DFT results

orthorhombic Ag2 Ge1 Se2 Te1 in Cmc21 was studied in HISS+SOC, where its calculated energy band gap equals 1.14 eV.

Within hybrid DFT (HSE06), orthorhombic C2 Ca1 Ni2 Sr1 in Fmmm is found to have a calculated energy band gap of 0.00 eV.

Within hybrid DFT (HSE06), In5GaAs6 in P31m is found to have a calculated energy band gap of 0.53 eV.

orthorhombic B4 Hf1 Mo1 in Immm was studied in rev-vdW-DF2, where its calculated energy band gap equals 0.00 eV.

Tl2ZnF4 in I4/mmm (on the lattice of K2ZnF4) was studied in TASK, where its calculated energy band gap equals 5.18 eV.

Within PBEsol+SOC, VAlC2 in P3m1 is found to have a calculated energy band gap of 0.00 eV.

Within DD-r2SCANH, monoclinic Cd3 S1 Se2 Te1 Zn1 in Cm is found to have a calculated energy band gap of 1.69 eV.

trigonal F6 Tl2 Zr1 in P-3m1 (external pressure of 2.5 GPa) was studied in TPSSh, where its calculated energy band gap equals 5.59 eV.

monoclinic Ba2 Bi2 O5 in P21/c was studied in DSH, where its calculated energy band gap equals 3.90 eV.

Mg4BrClI6 in Cm was studied in r2SCAN+D3(BJ), where its calculated energy band gap equals 4.14 eV.

Within DFT (PBEsol), orthorhombic Cd7 S4 Se1 Te2 in Imm2 is found to have a calculated energy band gap of 0.42 eV.

Within hybrid DFT (HSE06), orthorhombic Al2 Ru1 in Pmmm is found to have a calculated energy band gap of 0.00 eV. Experimentally, Al2 Ru1 (Fddd) has a band gap of 0.3 eV (polycrystal, 95% dense, Arrhenius fit of resistivity above 500 K).

Within hybrid DFT (HSE06), CaYPd6Au4 in Immm is found to have a calculated energy band gap of 0.00 eV.

Au2B in P63/mmc (on the lattice of Pt2B) was studied in optPBE-vdW, where its calculated energy band gap equals 0.00 eV.

Within hybrid DFT (HSE06), monoclinic Cd2 Hg2 S2 Se1 Te1 in Pm is found to have a calculated energy band gap of 0.32 eV.

Within hybrid DFT (HSE06), tetragonal Mn3 V2 in I4/mmm is found to have a calculated energy band gap of 0.00 eV.